First-principles data

r2SCAN run on SrPt6As2 (Pa-3) finished: bulk modulus = 164 GPa
r2SCAN run on Bi2TeSe2 (Pnma) finished: electronic permittivity by r2SCAN = 17.45
r²SCAN+rVV10 run on SnGeTe2 (Pm) finished: formation energy = -0.1 eV/atom
r²SCAN with the gap of HSE06, with independent particles run on CuV2O6 (copper metavanadate) (P-1) finished: film's extinction coefficient k at 193 nm = 1.20, film's refractive index n at 193 nm = 2.32
r2SCAN run on LiScSi2 (Pnma) finished: volume = 17 Å³/atom
r²SCAN+U run on γ-ferrous orthosilicate (remark: without LO-TO splitting) finished: highest zone-center phonon frequency = 838 cm-1; vs experiment: Fe2SiO4 (Pnma): highest zone-centre phonon = 947 cm⁻¹ (293 K, polarized Raman spectroscopy)
Boltzmann equation in r²SCAN run on Ca2LaAgF8 (I4/mmm) finished: share of the lattice thermal conductivity that is tunnelling between modes in r2SCAN at 300 K = 17.14 %, ratio of the best direction's lattice thermal conductivity to the worst's at 300 K by the Boltzmann equation in r2SCAN = 1.07, lattice thermal conductivity in its worst direction at 300 K by the Boltzmann equation in r2SCAN = 2.72 W/(m K), mean width of the phonons, as a share of their frequency, in r2SCAN at 300 K = 5.0 %, mean lattice thermal conductivity at 300 K by the Boltzmann equation in r2SCAN = 2.84 W/(m K)
r²SCAN+rVV10 run on Ruddlesden–Popper Ba3Zr2O7 finished: largest acousto-optic figure of merit for longitudinal sound = 1.14 10⁻¹⁵ s³/kg, largest Brillouin figure n⁷p²/ρv = 44.6 10⁻⁹ m² s/kg, change of the mean refractive index with pressure = 1.49 10⁻³ per GPa, largest stress-optic coefficient = 3.49 per TPa
r2SCAN run on SrY2Si3O10 (P-1) finished: net magnetic moment = 0.0 μB/atom
r2SCAN run on Pd2Cu5Ga(010) surface (Pbam) finished: work function = 4.6 eV
r²SCAN+rVV10 run on Cu2C6N5H4Br(11-1) surface (Cc) (remark: perhaps lowered by a distortion) finished: surface energy = 0.3 J/m2
r2SCAN run on Be2SnGeP4(110) surface (I-4) finished: surface energy = 1.0 J/m2
a fit to the RPA's screening (on r²SCAN's bands) run on ZrGeTe4 (Cmc21) finished: inverse range of the screening = 1.21 Å⁻¹
r2SCAN run on Fe5Co3 (Im-3m) finished: shear modulus = 121 GPa, Young's modulus = 304 GPa
r²SCANh, of the electrons alone, at long wavelengths run on Mg4TeSe2S (P-4m2) finished: birefringence = 0.001, refractive index = 2.069
HSE06 run on CsLaCdTe3 (Cmcm) finished: computed band gap = 2.4 eV
r²SCAN+rVV10 run on Nd3NS3 (Pnma) (remark: 4f levels left out) finished: computed band gap = 1.4 eV
r2SCAN run on Sc2SbTe (P63/mmc) finished: volume = 26 Å³/atom
r2SCAN run on Hf3MoZn2(01-11) surface (P-3m1) finished: surface energy = 2.2 J/m2
r²SCAN's bands fitted to HSE06's (with spin-orbit coupling) run on Bi3ScS6 (R-3) finished: band gap of the bands used, in HSE06 with spin-orbit coupling = 1.78 eV
HSE06 run on KLiZnO2 (C2/m) finished: computed band gap = 4.0 eV
r²SCAN+rVV10 run on Cd4ZnSe5 (I-4), temperature: 300 finished: lattice thermal conductivity in its best direction at 300 K by the Boltzmann equation in r2SCAN = 4.93 W/(m K), mean lattice thermal conductivity with one isotope of each element at 300 K by the Boltzmann equation in r2SCAN = 4.70 W/(m K), share of the heat-carrying phonons' scattering that is by four-phonon collisions at 300 K by the Boltzmann equation in r2SCAN = 24.2 %, free path beyond which half of the heat is carried at 300 K by the Boltzmann equation in r2SCAN = 148.2 nm, lattice thermal conductivity along a at 300 K by the Boltzmann equation in r2SCAN = 4.93 W/(m K), lattice thermal conductivity along b at 300 K by the Boltzmann equation in r2SCAN = 4.93 W/(m K)
Boltzmann equation in r²SCAN+rVV10 run on AgZnGaS3 (Cm) finished: share of the lattice thermal conductivity that is tunnelling between modes at 300 K by the Boltzmann equation in r2SCAN = 2.90 %, ratio of the best direction's lattice thermal conductivity to the worst's at 300 K by the Boltzmann equation in r2SCAN = 1.50, lattice thermal conductivity in its worst direction at 300 K by the Boltzmann equation in r2SCAN = 2.40 W/(m K), mean width of the phonons, as a share of their frequency, at 300 K by the Boltzmann equation in r2SCAN = 2.63 %, mean lattice thermal conductivity at 300 K by the Boltzmann equation in r2SCAN = 2.95 W/(m K), mean lattice thermal conductivity in r2SCAN with dispersion forces at 300 K in grains of 20 nm = 1.149 W/(m K)
r²SCAN with the coupling to phonons run on Ni7Ge3 (C2/m) finished: Sommerfeld coefficient γ in r2SCAN = 14.00 mJ/(mol K²)